PtFe [R-3m, no. 166] / PBEsol / V/N: 13.5 Å³ per atom [lab value: PtFe (P4/mmm): volume 13.70 Å³/atom (diffraction)]
FePtP<sub>6</sub> [C2/m, no. 12] / PBEsol / E<sub>form</sub>: -0.61 eV/atom
Pd8Sn3 [C2/m], +4.5% uniaxial strain along [100] / HSE06 / V/N: 16.3 Å³ per atom
Ga<sub>5</sub>Al<sub>2</sub>Sb<sub>7</sub> [I-4m2, no. 119], +2.4% [001] uniaxial strain / PBEsol / ΔE vs. the undeformed cell: 2.906 meV atom⁻¹ / uniaxial normal stress (compression negative): 1.412 GPa